rutile-type MnF2
functional: vdW-DF-cx
lattice parameter along the a axis: 4.882 Å
c-axis lattice parameter: 3.300 Å
measured: a = 4.874 Å (tetragonal rutile type, quoted from earlier diffraction work)